Computed values

Crystal; Symmetry; lab value; Theory; Volume per atom [Å^3/atom]
Ta2Sn2S7Se; P3m1; -; r2SCAN+D3(BJ); 21.5
permingeatite (Cu₃SbSe₄); -; volume 22.59 Å³/atom (diffraction); AM05; 22.7